At the SCAN+rVV10 level, orthorhombic LiSiNO (space group Pmmn) shows a calculated Eg (direct) of 4.827 eV.

According to HSE06, monoclinic CsKPb2O3 (space group C2) has a calculated Eg (direct) of 2.590 eV.

Experiment gives unstrained CdS (sphalerite, F-43m) a band gap of 2.42 eV (298 K). At the QSGW level, hawleyite (CdS) (uniaxial strain ∥ [111]: +1.5%, transverse dimensions constant) shows a calculated Eg (direct) of 2.579 eV.

According to PBEsol, rhombohedral K2Na2HgAs2 (space group R-3m) has a calculated Eg (direct) of 0.692 eV.

At the HSE06 level, CrGe2 (space group P6222) shows a calculated Eg (direct) of 1.296 eV and a directionally averaged hole effective mass (harmonic mean) of 1.684 m0.

Experimentally, unstrained LaScO3 (Pnma) has a band gap of 6.0 eV (onset of optical conductivity). At the evGW0@PBEsol level, orthorhombic LaScO3 (space group Pnma) ((001) in-plane biaxial strain of -0.8%) shows a calculated Eg (direct) of 7.175 eV.

At the PBE0 level, tetragonal Rb2BeO2 (space group I4/mmm) (in the K2BeO2 lattice) shows a calculated Eg (direct) of 5.166 eV.

At the rSCAN level, monoclinic Sr2Hf3S8 (space group C2/m) (at 2 gigapascals) shows a calculated Eg (direct) of 2.097 eV.

According to HSE06, half-Heusler NbIrGe (space group F-43m) has a calculated Eg (direct) of 2.005 eV.

At the HSE06+D3 level, triclinic SICl (space group P1) (in the SeICl lattice) shows a calculated Eg (direct) of 2.630 eV.

According to evGW0@r2SCAN, triclinic CsRbHOCl (space group P1) ((001) in-plane biaxial strain of +0.75%) has a calculated Eg (direct) of 6.087 eV.

At the r2SCAN0 level, tetragonal KLiCdSe2 (space group I-4m2) shows a calculated Eg (direct) of 3.286 eV.

At the B3LYP level, trigonal SrMg2As2 (space group P-3m1) (ε_[0001] = +1.5%, uniaxial) shows a calculated Eg (direct) of 2.857 eV.

At the PBEsol level, monoclinic SrPb5Se6 (space group C2/m) (at 1.5 gigapascals) shows a calculated Eg (direct) of 0.711 eV.

According to HSE06, monoclinic Sc2InAl3N6 (space group Pm) has a calculated Eg (direct) of 2.645 eV.

At the GW (G0W0 from r2SCAN) level, triclinic AsF4 (space group P1) (at 3 gigapascals) shows a calculated Eg (direct) of 8.582 eV.